Q: What does r²SCAN give for the (0001) surface of AlSi3C3N (P3m1) (remark: may be polar)?
A: The surface energy is 3.82 J/m2.

Q: What does r²SCAN give for Mg8Ni7RuRh8In8 (F-43m, #216)?
A: The net moment is 0.00 μB/atom.

Q: What does r²SCAN give for NaPd3Si2 (Imm2, #44)?
A: The density is 6.76 g/cm³, the energy above competing phases is -68 meV/atom, the cohesive energy is 4.42 eV/atom and the states at Fermi level is 0.20 per eV per atom.
Experimentally, it has a density of 6.68 g/cm³ (orthorhombic, directly measured, not X-ray density).

Task: estimate the r²SCAN result for the (110) surface of BaRh2P4 (I4/mmm).
Answer: surface energy 0.65 J/m2

Task: estimate the r2SCAN+rVV10 result for the (102) surface of Al4BiSb3 (I-42m).
Answer: ionization energy 4.94 eV

Task: estimate the r2SCANh result for CuZnGeO4 (P4122, #91).
Answer: largest atomic moment 0.73 μB, magnetisation 0.00 T and lead of parallel spins over the best other order -10 meV per magnetic atom

Q: What does r2SCAN+U+rVV10 give for CuO2 (copper dioxide) (P21/c, #14)?
A: The shear modulus is 58 GPa and the Young's modulus is 151 GPa.

Q: What does r²SCAN give for a (10-10) slab of Y3As5O12 (R3, #146)?
A: The surface energy is 0.69 J/m2.

Task: estimate the r2SCAN+rVV10 result for Ni26Bi15S16 (Pm, #6).
Answer: density 8.58 g/cm³, cohesive energy 4.07 eV/atom and states at Fermi level 0.33 per eV per atom

Q: What does r²SCAN give for a dilute Sn solute in Sc4Ge3 (I-43d)?
A: The heat of solution of Sn on Ge's site is -0.32 eV, the heat of solution of Sn on Ge's site at saturation is 0.26 eV and the change of volume by one atom of Sn on Ge's site is 8.7 Å³.

Q: What does r2SCAN+rVV10 give for NiCoCrNbO6 (R3)?
A: The energy of formation is -2.10 eV/atom.

Task: estimate the r²SCAN result for TaMo2C3 (P63/mmc, #194).
Answer: energy of formation -0.28 eV/atom

Task: estimate the r2SCAN+rVV10 result for PtSb2 (platinum diantimonide) (Pnnm, #58).
Answer: volume 23.6 Å³/atom
Experiment gives PtSb2 (Pa-3) a volume of 22.28 Å³/atom (diffraction).

Q: What does r²SCAN give for a (112) slab of Ti2Ir2SnTe (P-4m2, #115) (remark: on (112), C next to Sn and Ti, H to Ir and Ti)?
A: The energy of CH4's fragments side by side in r2SCAN is -0.83 eV.

Q: What does r²SCAN give for a (0001) slab of CHA-type silicon(IV) oxide (remark: may be polar)?
A: The surface energy is 1.93 J/m2.
When SiO2 (amorphous) is measured, the mean surface energy is 0.27 J/m² (surface enthalpy).

Q: What does HSE06 give for monoclinic Y2MoO6?
A: The calculated least direct gap is 3.44 eV and the calculated band gap with spin-orbit coupling is 3.42 eV.

Q: What does r²SCAN give for Ba2O (Pa-3, #205)?
A: The density is 5.80 g/cm³, the energy above competing phases is 421 meV/atom and the cohesive energy is 3.74 eV/atom.

Q: What does r2SCAN+rVV10 give for a (001) slab of SnTa2SeS4 (P-1, #2)?
A: The work function is 5.98 eV.

Q: What does r²SCAN give for CsLiMg2O3 (Ama2, #40)?
A: The net moment is 0.00 μB/atom.

Q: What does r²SCAN give for a (10-11) slab of LiCrTe2 (P-3m1, #164)?
A: The surface energy is 0.47 J/m2.

Q: What does HSE06 give for Mg4InPTe4 (P21, #4) (carriers: holes)?
A: The hole mass in HSE06, in the lightest direction is 0.81 mₑ, the hole mass in HSE06, in the heaviest direction is 0.92 mₑ, the assured density-of-states mass of the holes in HSE06 is 0.99 mₑ, the complexity factor of the holes in HSE06 is 1.2, the assured complexity factor of the holes in HSE06 is 1.2 and the least vertical distance from the holes' band to the next, near its edge, in HSE06 is 0.02 eV.

Q: What does r2SCAN+rVV10 give for a neutral O vacancy in Li8NiMn3O12 (P2)?
A: The change of the net moment by a vacancy is 0.00 μB.

Task: estimate the HSE06 result for Nb2WO8 (Pmmn, #59).
Answer: calculated least direct gap 3.63 eV

Task: estimate the HSE06 result for ordered In0.5Al0.5S (I4/mcm, #140).
Answer: calculated band gap 0.42 eV